We ran rVV10 on H₆Li₂O₃S (Amm2) (remark: doubtful: the cell and its end members may not have kept one structure) and found that its energy of mixing from LiH3O2 and LiH3S2 in the C2/m structure is 22.45 meV/atom. When AlInMg₂Sr (I4mm) is calculated with DFT (r2SCAN), the resistivity from phonons at 300 K (in the basal plane) is 18.21 μΩ cm, the resistivity from phonons at 300 K (along c) is 16.54 μΩ cm, the electron-phonon coupling constant λ is 0.388 and the electrons' mean free path at 300 K is 9.452 nm. When NiAs-type titanium monoarsenide (at 8 GPa) is calculated with DFT (LDA), the calculated band gap is 0.00 eV. We ran DFT (r2SCAN) on aluminum orthoarsenate (AlAsO₄) (Cmmm) and found that its bulk modulus is 242 GPa. Experimentally, AlAsO4 (low-quartz type, P3121) has a bulk modulus of 36 GPa (single crystal, single-crystal X-ray diffraction in diamond-anvil cell).